- NaLiNb2O6 in R3, neutral H interstitial, 40-atom cell: DFT (PBE) (remark: doubtful) largest single-site spin moment (m<sub>max</sub>) 0.421 μ_B
- sodium lutetium sulfide (NaLuS<sub>2</sub>) in #166, Bi<sub>S</sub>, 1 out of 14: DFT (PBEsol) substitution energy 4.56 eV
- TiSi<sub>2</sub>O<sub>6</sub> (001) surface in #15, 10.1 Å thick film: DFT (PBE) specific surface energy 1.78 J/m^2
- Zr<sub>3</sub>Ga<sub>2</sub> (100) surface in #127, 7.4 Å thick film: PET-OMat-S (machine-learned potential) specific surface energy 1.90 J/m^2
- wurtzite ZnSe in P63mc, (10-10) surface, 6.9 Å film: DFT (PBE) (remark: doubtful: it includes the strain energy of another functional's geometry) specific surface energy 0.34 J/m^2 [lab value: ZnSe (F-43m): surface energy 0.6 J/m² ((110) face, fracture energy, fracture experiments)]
- lanthanum oxyselenide (La<sub>2</sub>O<sub>2</sub>Se) in #12, Vac<sub>La</sub> (q = 0), +1% biaxial (10-10) strain, 30-atom supercell, elemental reference states: MACE-MPA-0+D3(BJ) (machine-learned potential) defect formation energy 9.12 eV
- silver(I) chloride (AgCl), (001)-oriented slab, thickness ≈ 11 Å, K substituted for the outermost Ag: DFT (PBEsol) (remark: doubtful) ionization energy 3.03 eV
- ZrNbS3Te in P3m1, Sc substituting for Zr, 1 in 4: SevenNet-0 (machine-learned potential) (remark: doubtful: it includes the strain energy of another functional's geometry) substitution energy -0.43 eV
- Al<sub>3</sub>P<sub>2</sub>As in #44: revPBE+D3(BJ) reciprocal of the direction-averaged inverse hole effective mass 0.318 m_e
- Zn2PBr in R3m, sheet, 1 layer: DFT-LDA heat of formation -0.44 eV per atom
- β-Ag2Te in P21/c: MACE-MPA-0 (machine-learned potential) average volume per atom 23.5 Å³ per atom [lab value: volume 22.58 Å³/atom (295 K, diffraction)]
- Al<sub>3</sub>BN<sub>4</sub> in #111, with +2.4% equibiaxial strain applied parallel to (001): HSEsol theoretical largest spacing between adjacent energy levels near the Fermi level 4.244 eV, theoretical HOMO-LUMO gap 4.244 eV
- niobium subcarbide (Nb<sub>2</sub>C) in #164, (11-20) surface, 7.8 Å thick film: DFT (PBE) mean density of states in a window of roughly ±0.2 eV centred on E<sub>F</sub> 0.642 states/eV per atom
- Sn2S3Se in Ima2, Ga substituting for Sn (next to 4 S and 2 Se), 1 in 8: RPBE (remark: doubtful) cell spin magnetic moment 0.001 μ_B, largest single-site spin moment (m<sub>max</sub>) 0.000 μ_B
- WMoS4 in Pmmn: DFT-LDA theoretical band gap 0.72 eV [lab value: WMoS4 (alloy, P63/mmc): band gap 1.4 eV (photoluminescence at ambient conditions)]
- Co<sub>4</sub>MnW<sub>3</sub>P<sub>4</sub> in #6: DFT (PBE) magnetization M 0.32 μB/atom
- LaSiGeTaO<sub>8</sub> (100) surface in #119, 10.4 Å thick film: rSCAN theoretical lowest direct bandgap 3.087 eV
- Mn2InB2 in Cmmm, (100) surface, 8.6 Å film: DFT (PBEsol) (remark: doubtful) WF 4.43 eV
- CdZn<sub>2</sub>S<sub>3</sub> in #146, P<sub>S</sub> (site 4 of 4), 1 out of 12: DFT (PBE) unit cell dimension a 6.871 Å, lattice constant c 19.49 Å, ⟨d<sub>NN</sub>⟩ (dopant site, 4-fold coordination) 2.392 Å, ΔV<sub>atom</sub>/V<sub>atom</sub> 0.169 %
- orthorhombic KBa₂AsBr₂ in Amm2, Sr(Ba) center, 1/8 substitution: DFT (PBE) unit cell dimension a 12.55 Å, cell length b 4.624 Å, lattice constant c 8.009 Å, ⟨d<sub>NN</sub>⟩ (dopant site, 7-fold coordination) 3.380 Å, ΔV<sub>atom</sub>/V<sub>atom</sub> -1.297 %
- RuCuAl<sub>4</sub> (11-20) surface in #166, 6.2 Å thick film: revPBE WF 4.06 eV
- Si<sub>4</sub>Ge<sub>3</sub>Sn in #156, Si<sub>Sn</sub> (q = 0), supercell size: 32 atoms: optB86b-vdW theoretical HOMO-LUMO gap 0.096 eV
- AgCuAl<sub>2</sub> (110) surface in #99, 8.0 Å thick film: r2SCAN meta-GGA (remark: doubtful: it includes the strain energy of another functional's geometry) specific surface energy 1.10 J/m^2
- ThPt<sub>2</sub>Si<sub>2</sub> (100) surface in #129, 8.5 Å thick film: r2SCAN+SOC (remark: doubtful: it includes the strain energy of another functional's geometry) specific surface energy 1.55 J/m^2
- Mg<sub>2</sub>CdZnO<sub>4</sub> (11-20) surface in #156, 6.7 Å thick film: DFT (PBE) ionization energy 5.77 eV
- YbTlSSe (11-20) surface in #160, 6.3 Å thick film: DFT (PBE) (remark: 4f levels left out) theoretical band gap 0.00 eV
- α-tantalum metal (110) surface, 11.6 Å thick film: r2SCAN+rVV10 mean density of states in a window of roughly ±0.2 eV centred on E<sub>F</sub> 1.252 states/eV per atom
- 3C-silicon carbide: DFT (PBEsol) unit cell dimension a 4.364 Å, theoretical density 3.203 g/cc, ⟨d<sub>NN</sub>⟩ 1.890 Å, mean bond length at the C site for 4-fold coordination 1.890 Å [lab value: a = 4.348 Å (cubic), density 3.21 g/cm³ (β (3C), 293 K)]
- zirconium(IV) sulfide (ZrS<sub>2</sub>) in #164, 2D sheet, 2-layer stack: DFT-LDA cleavage energy 0.22 J/m^2
- NaLiTaNbO<sub>6</sub> in #146, Vac<sub>O</sub> (q = 0) (3-fold site), 40-atom supercell, referenced to the pure elements: DFT-LDA (remark: doubtful: it includes the strain energy of another functional's geometry) defect formation energy 6.85 eV
- Li<sub>4</sub>BrCl<sub>3</sub> in #221: r2SCAN meta-GGA theoretical band gap 6.83 eV
- TaWS<sub>3</sub>Se, Br<sub>Se</sub> in a sheet, 25% Br doping: DFT (PBEsol) z<sub>max</sub> − z<sub>min</sub> of the atomic positions 3.336 Å, ⟨d<sub>NN</sub>⟩ (dopant site, 3-fold coordination) 2.624 Å, change in the in-plane area per atom -0.198 %